3R-indium monoselenide, Ir dopant on a Se site (site 1 of 2), Ir doping level: 25%
functional: r²SCAN+D3(BJ)
unit-cell parameter a: 4.009 Å
cell length c: 23.04 Å
mean distance between the dopant and its 3 nearest neighbours: 2.467 Å
relative change in volume per atom: -9.576 %

MnRh2Pd6 in C2/m
functional: r2SCAN meta-GGA
remark: not the ground state
heat of formation: -0.10 eV per atom

TiCo, (001) slab, film thickness ~8 Å
functional: r2SCAN meta-GGA
vacuum work function: 4.40 eV

SrMgRh2Ge2 in P4mm, Ga dopant on a Ge site (site 1 of 2), substituted fraction x = 1/8
functional: r2SCAN meta-GGA
energy of substitution: 0.00 eV

ordered Cu2ZrTe0.5S2.5 in Cm
functional: DFT (PBEsol)
heat of formation: -0.84 eV per atom

ordered Hf0.75Zr0.25S1.25Te0.75 in Pm, neutral S vacancy defect (site 1 of 5), 24-atom host supercell
functional: HSE06+D3(BJ)
calculated energy gap between occupied and unoccupied states: 0.094 eV

Ag7Al3 in P-1, Zn dopant on an Al site (next to 12 Ag), substituted fraction x = 1/9
functional: PET-OMAD-S (machine-learned potential)
energy of substitution: 0.13 eV

Zr2MoN3 in C2/m, (100) surface plane, 5.7 Å thick film
functional: DFT (PBEsol)
density of states N(E) averaged over approximately EF ± 0.2 eV: 0.364 states/eV per atom

MgSc3Au2 in P4/mmm, (101) surface plane, 13.0 Å thick film
functional: HSE06 hybrid DFT
density of states N(E) averaged over approximately EF ± 0.2 eV: 0.676 states/eV per atom

B1 strontium oxide, Br dopant on an O site, substituted fraction x = 1/16
functional: WC
remark: doubtful
total spin moment per cell: 0.008 μ_B
maximum atom-resolved spin moment: 0.000 μ_B

V2S in P4/nmm
functional: vdW-DF2
density of states N(E) averaged over approximately EF ± 0.2 eV: 0.730 states/eV per atom

ordered In0.75Ga0.25As0.25P0.25Sb0.5 in Amm2
functional: DFT (PBEsol)
VRH shear modulus G: 25.10 GPa
Hill Young's modulus EH: 64.82 GPa
max. Γ phonon freq. (computed cell): 281.8 1/cm
E_mix (ref. In3GaAs2Sb2 and In3GaP2Sb2, both Amm2): 10.87 meV/atom
Poisson's ratio from the Hill-averaged bulk and shear moduli: 0.291
HV (empirical estimate): 3.791 GPa

Sr2PtI, (010) slab, ~9 Å thick, indexed on the ordered crystal's axes, outermost I replaced by Cl
functional: SOGGA
calculated VBM–CBM gap: 0.00 eV

MgSc4AgZn2 in R-3m, (11-20) surface plane, 11.9 Å thick film
functional: HSE06 hybrid DFT
remark: doubtful: it includes the strain energy of another functional's geometry
E_surf: 1.33 J m-2

BiSbTe3 in P21/m
functional: HSE06@PBE
calculated min. direct gap: 0.608 eV

Ag2CuAl2 in Imm2
functional: PET-OMat-S (machine-learned potential)
remark: doubtful: it relaxed to a cell whose proportions differ from the given one's by over 8%
VRH shear modulus G: 33.29 GPa
Hill Young's modulus EH: 89.40 GPa
Poisson's ratio from the Hill-averaged bulk and shear moduli: 0.343
polycrystalline longitudinal sound velocity: 4.452 km/s
vt (polycrystal): 2.178 km/s
Debye temperature from elastic constants: 290.4 K

TiFeIrIn in F-43m
functional: optB86b-vdW
density of states N(E) averaged over approximately EF ± 0.4 eV: 0.459 states/eV per atom

SrTa4O11 in P6322, P dopant on an O site (site 2 of 3), substituted fraction x = 1/22
functional: r2SCAN meta-GGA
total spin moment per cell: 1 μ_B
maximum atom-resolved spin moment: 0.505 μ_B

ZnSe2 in Fm-3m
functional: revTPSS
density of states N(E) averaged over approximately EF ± 0.4 eV: 0.596 states/eV per atom

zero-dimensional perovskite Cs4PbBr6 in R-3c, Au substituting for Pb, 1 in 4
functional: HSE06 hybrid DFT
calculated max. energy gap near EF: 2.439 eV
calculated energy gap between occupied and unoccupied states: 1.506 eV
total spin moment per cell: 1 μ_B
maximum atom-resolved spin moment: 0.406 μ_B
observed: undoped Cs4PbBr6 (R-3c): optical gap = 3.6 eV (powder, 295 K, diffuse reflectance)

K2MnI5 in I4mm
functional: DFT (PBEsol)
maximum atom-resolved spin moment: 3.758 μ_B

orthorhombic LuFeO3 in Pnma, (100) surface, 11.0 Å film
functional: PET-OMat-S (machine-learned potential)
E_surf: 1.24 J m-2

LaOs2B2 in Fddd, neutral B vacancy defect, 30-atom host supercell, chemical potentials taken from the elemental phases
functional: MACE-MPA-0 (machine-learned potential)
ΔEf: 2.69 eV

Cs2AgAs in Cmcm
functional: vdW-DF2
CBM effective mass: 0.24 mₑ

CsK2Br3 in P-3m1, neutral Br vacancy defect (next to 3 Cs and 3 K), 24-atom host supercell
functional: HSE06 hybrid DFT
calculated max. energy gap near EF: 4.205 eV
calculated energy gap between occupied and unoccupied states: 0.312 eV
total spin moment per cell: 1 μ_B
maximum atom-resolved spin moment: 0.021 μ_B

SrPb2Te3 in P-3m1, (11-20) surface plane, 6.9 Å thick film
functional: sX-LDA
calculated VBM–CBM gap: 0.59 eV

ordered W0.75Mo1.25N in Pmm2, neutral N vacancy defect (site 2 of 4), 24-atom host supercell, chemical potentials taken from the elemental phases
functional: DFT (PBEsol)
ΔEf: 0.92 eV

strontium tellurate in I41/a
functional: HSEsol
calculated max. energy gap near EF: 4.183 eV
calculated energy gap between occupied and unoccupied states: 4.183 eV

HfZr2Ti2N5 in I4mm
functional: SevenNet-l3i5 (machine-learned potential)
C44: 103.9 GPa
Poisson's ratio from the Hill-averaged bulk and shear moduli: 0.283
polycrystalline longitudinal sound velocity: 7.407 km/s
vt (polycrystal): 4.075 km/s
Debye temperature from elastic constants: 604.0 K

Hf3Se2, neutral Hf vacancy defect (10-fold site) in a sheet, 20-atom cell, Hf-rich growth conditions
functional: N12
ΔEf: 4.05 eV

ScIn2GaN4 in Cm, (010) surface, 8.0 Å film
functional: HSE06 hybrid DFT
remark: doubtful: the k-mesh, or the interpolation on it, may be too coarse
calculated min. direct gap: 0.251 eV

wolframite-type nickel molybdate, La dopant on a Mo site, substituted fraction x = 1/4
functional: r²SCAN+rVV10
remark: not the ground state
total spin moment per cell: 5 μ_B
maximum atom-resolved spin moment: 1.628 μ_B